Within PBEsol, tetragonal W<sub>5</sub>Ru<sub>3</sub> (space group P-4m2) (remark: without LO-TO splitting) is found to have a highest phonon wavenumber at q = 0 (without LO–TO splitting) of 268 cm^-1. Within HSE06, orthorhombic ordered Hg<sub>0.25</sub>Zn<sub>0.75</sub>Se<sub>0.25</sub>Te<sub>0.75</sub> (space group Pmm2) (+2.25% shear, axes [100] and [010]) (remark: without LO-TO splitting) is found to have a highest phonon wavenumber at q = 0 (without LO–TO splitting) of 192 cm^-1. Within BEEF-vdW, trigonal ordered Cd<sub>0.75</sub>Zn<sub>0.25</sub>S<sub>0.75</sub>Te<sub>0.25</sub> (space group P3m1) (-1.5% (0001) biaxial strain) (remark: without LO-TO splitting) is found to have a highest phonon wavenumber at q = 0 (without LO–TO splitting) of 304 cm^-1. Within r2SCAN+D3(BJ), AlNbO4 (space group P2/c) (remark: without LO-TO splitting) is found to have a highest phonon wavenumber at q = 0 (without LO–TO splitting) of 854 cm^-1. tetragonal LaRh<sub>2</sub>B<sub>2</sub>O (space group I4/mmm) was studied in PBEsol (remark: without LO-TO splitting), where its highest phonon wavenumber at q = 0 (without LO–TO splitting) equals 666 cm^-1. tetragonal TiGeO<sub>4</sub> (space group I4<sub>1</sub>/a) was studied in HSE06 (remark: without LO-TO splitting), where its highest phonon wavenumber at q = 0 (without LO–TO splitting) equals 827 cm^-1. Within r2SCAN, InAl2N3 (space group I-4m2) (-1.5% uniaxial strain along [110]) (remark: without LO-TO splitting) is found to have a highest phonon wavenumber at q = 0 (without LO–TO splitting) of 747 cm^-1. Cd3Hg3Se5Te (space group P3m1) (-0.5% biaxial strain in the (10-10) plane) was studied in Stillinger-Weber (force field) (remark: without LO-TO splitting), where its highest phonon wavenumber at q = 0 (without LO–TO splitting) equals 253 cm^-1. B20 cobalt monosilicide (space group P2<sub>1</sub>3) (-2.4% strain applied along the [110] axis) was studied in r2SCAN (remark: without LO-TO splitting), where its highest phonon wavenumber at q = 0 (without LO–TO splitting) equals 458 cm^-1. When unstrained CoSi (B20 cubic, P213) is measured, the highest zone-centre phonon is 423.4 cm⁻¹ (single crystal, 40 K, inelastic neutron scattering). Within PBEsol, orthorhombic WRuCoPd (space group Pmmm) (remark: without LO-TO splitting) is found to have a highest phonon wavenumber at q = 0 (without LO–TO splitting) of 246 cm^-1. Within PET-MAD-S 1.6 (machine-learned potential), tetragonal IrIn<sub>6</sub> (space group P4/mmm) (-3% (110) biaxial strain) (remark: without LO-TO splitting) is found to have a highest phonon wavenumber at q = 0 (without LO–TO splitting) of 178 cm^-1. tetragonal Ag<sub>4</sub>SnIn (space group P4/mmm) was studied in PET-OMat-S (machine-learned potential) (remark: without LO-TO splitting), where its highest phonon wavenumber at q = 0 (without LO–TO splitting) equals 129 cm^-1.